DFT results

formula, space group, case, theory, remark, result, measured
LaYGaSi, F-43m, -, GGA-PBEsol, -, ⟨ρλ⟩ (orientational average) 16.19 10⁻¹⁶ Ω m², -
zinc telluride (ZnTe), P6422, "biaxial ε∥ = -2.4%, (11-20) plane", HSE06 hybrid DFT, without LO-TO splitting, highest optical phonon frequency at Γ 207 1/cm, "unstrained ZnTe (zinc blende, F-43m): highest zone-centre phonon 177 cm⁻¹ (single crystal, 300 K, off-resonance Raman)"
NbCu, P2/m, -, HSE06 hybrid DFT, -, ΔHf 0.15 eV/atom, -
Ti3RuZn2, P4/mmm, -, GGA-PBEsol, -, mean atomic volume 14.6 Å³ per atom, -
AgErS2, R-3m, on the lattice of KErS2, GGA-PBEsol, -, DOS within ~0.2 eV of EF 1.593 states/eV per atom; mean Fermi velocity ⟨vF⟩ 0.465 10⁵ m/s; spin polarisation near the Fermi level -92.22 %; highest spin magnetic moment among all atomic sites 2.727 Bohr magnetons, -
OsTlCl6, R-3m, -, r2SCAN meta-GGA, -, magnetic moment per atom 0.00 Bohr magnetons per atom, -
ZrAuZn2, Fm-3m, -, HSEsol+SOC, -, mean atomic volume 16.1 Å³ per atom, -
wurtzite beryllia, P63mc, "biaxial ε∥ = -1.5%, (11-20) plane", HSE06 hybrid DFT, -, computed bandgap 9.74 eV, unstrained BeO (P63mc): band gap 10.4 eV
CaAgI2Br, C2, -, r2SCAN meta-GGA, -, direction-averaged hole mass mh (harmonic mean) 1.231 m0, -
VPd2Zn, P4/mmm, with the lattice vectors of VPd2Au, LDA+SOC, -, DOS within ~0.2 eV of EF 0.634 states/eV per atom; mean Fermi velocity ⟨vF⟩ 4.091 10⁵ m/s, -
IrPtCu6, P4/mmm, -, GGA-PBEsol, -, bulk modulus 208 GPa, -
BaLu2Se3, P-3m1, -, HSE06 hybrid DFT, -, mean atomic volume 25.9 Å³ per atom, -
InAl2B2N5, Imm2, -, DSH, -, computed lowest direct bandgap 4.127 eV, -
InAu2Sb, Pm, -, r2SCAN meta-GGA, without LO-TO splitting, highest optical phonon frequency at Γ 142 1/cm, -
VTi3Si2Ge2, Pmmm, -, HSE06 hybrid DFT, -, DOS within ~0.2 eV of EF 0.430 states/eV per atom, -
molybdenum (Mo), Fddd, -, HSE06 hybrid DFT, -, DOS within ~0.2 eV of EF 0.525 states/eV per atom; mean Fermi velocity ⟨vF⟩ 5.940 10⁵ m/s, -
Zr3GaN, Cmcm, -, optPBE-vdW, -, mean atomic volume 17.4 Å³ per atom, -
Ca2Rh3Cu2B4, Fmmm, -, r2SCAN+rVV10, -, computed bandgap 0.00 eV, -
Si2SnGe, Cc, -, r2SCAN+rVV10, -, computed bandgap 0.60 eV, -
CsLaTe2, R3m, -, GGA-PBEsol, -, static dielectric constant 12.8, -
Cs2Ca2AsSb, P4mm, -, GGA-PBEsol, -, electron effective mass 0.22 m0, -
CsRbK2OI2, I4mm, -, N12, -, electron effective mass 0.35 m0, -
Ta2Nb4MoW5, Cm, -, TM, doubtful: it includes the strain energy of another functional's geometry, mixing enthalpy with respect to P2/m TaNb2Mo3 and P2/m TaNb2W3 -0.251 meV atom⁻¹, -
Li3As, Pm-3n, -, r2SCAN meta-GGA, -, mean atomic volume 14.6 Å³ per atom, Li3As (P63/mmc): volume 16.27 Å³/atom (diffraction)